crystal  space group  system  functional  average volume per atom [A^3/atom]  lab value
PtNiGeSi  Pm  at 5 GPa  PET-OMAD-S (machine-learned potential)  13.6  -
InGaP₂  P3m1  +2% [112̄0] uniaxial strain  PET-OMat-S (machine-learned potential)  23.9  -
MnFeNi  Cm  +1.5% [010] uniaxial strain  DFT (PBE)  11.1  -
YAlO₃ (yttrium orthoaluminate)  R3̄c  -  DFT (PBE)  10.4  YAlO3 (P63/mmc): volume = 12.34 Å³/atom (diffraction)
BaPbSn₂O₆  P4/mmm  -  DFT-LDA  13.5  -
tetragonal zirconia  -  at 6 GPa  DFT (PBE)  11.2  ZrO2 (P42/nmc) at ambient pressure: volume = 11.13 Å³/atom (diffraction)
GeV₄O₇  P6₃  -  PBE+U  11.5  -
Ru (ruthenium)  Im3̄m  -  RPBE  14.4  Ru (P63/mmc): volume = 13.57 Å³/atom (diffraction)
GaSbP₂  P3m1  -  PBE+D3(BJ)  24.2  -
SiO₂ (silica)  Fddd  +3.6% [001] uniaxial strain  non-SCC DFTB (tight binding)  13.1  unstrained SiO2 (P3221): volume = 12.54 Å³/atom (diffraction)
In2B2N3As  Cm  -  rev-vdW-DF2  13.1  -
Ba₂TiTaO₆  P4/mmm  +0.8% [001] uniaxial strain  DFT (r2SCAN)  13.4  -
Ga₂NCl  Pmn2₁  -  DFT-LDA  16.8  -
wurtzite aluminum phosphide  -  -  DFT (PBE)  20.9  -
Al₃V₃N₈  Pm  biaxially strained by +1.5% in the (100) plane  SevenNet-l3i5 (machine-learned potential)  12.2  -
HfZrC2  R-3m  -  DFT (PBEsol)  12.5  -
Fe₂PtPd  Pmm2  NSP calculation  DFT (PBEsol)  12.4  -
ScAlN₂  P3m1  -  DFT (PBEsol)  12.3  -
SnGe₂Si₂  R3m  -  PET-OMAD-S (machine-learned potential)  23.7  -
Cu₂InGaO₄  C2/m  +2% [001] uniaxial strain  PET-OMAD-S (machine-learned potential)  12.4  -
Bi₂Ru₂O₇ (bismuth ruthenate)  Fd3̄m  -  PET-OMat-S+D3(BJ) (machine-learned potential)  12.5  -
Li₃Bi (lithium bismuthide)  P6₃/mmc  -  DFT-LDA  19.7  -
LaScO₃ (lanthanum scandate)  P6₃/mmc  +3% [0001] uniaxial strain  DFT (PBEsol)  14.9  unstrained LaScO3 (Pnma): volume = 13.31 Å³/atom (diffraction)
BaGa5  P6/mmm  -  MACE-MPA-0 (machine-learned potential)  23.5  -
GeSi₃O₈  P4̄  biaxially strained by +1% in the (001) plane  PW91  14.8  -
zinc blende gallium nitride  F4̄3m  -  r²SCAN+D4  11.3  GaN (P63mc): volume = 11.52 Å³/atom (diffraction)
BiSbTe₃  Cm  -  r²SCAN+D3(BJ)  33.9  -
S (sulfur)  P3₂21  -  PBE+D3(BJ)  23.8  S (Fddd): volume = 25.32 Å³/atom (diffraction)
HfGeO₄ (hafnium germanate)  P4̄2₁m  biaxially strained by +1.2% in the (001) plane  MACE-MPA-0 (machine-learned potential)  11.3  unstrained HfGeO4 (I41/a): volume = 10.34 Å³/atom (diffraction)
Al4PSb2As  Pmm2  at 2 GPa  DFT-LDA  23.9  -
cubic barium zirconate  -  -  DFT (r2SCAN)  14.9  volume = 14.73 Å³/atom (diffraction)
pyrochlore silver antimonate  -  -  PET-MAD-S 1.6+D3(BJ) (machine-learned potential)  13.5  volume = 13.44 Å³/atom (298 K, diffraction)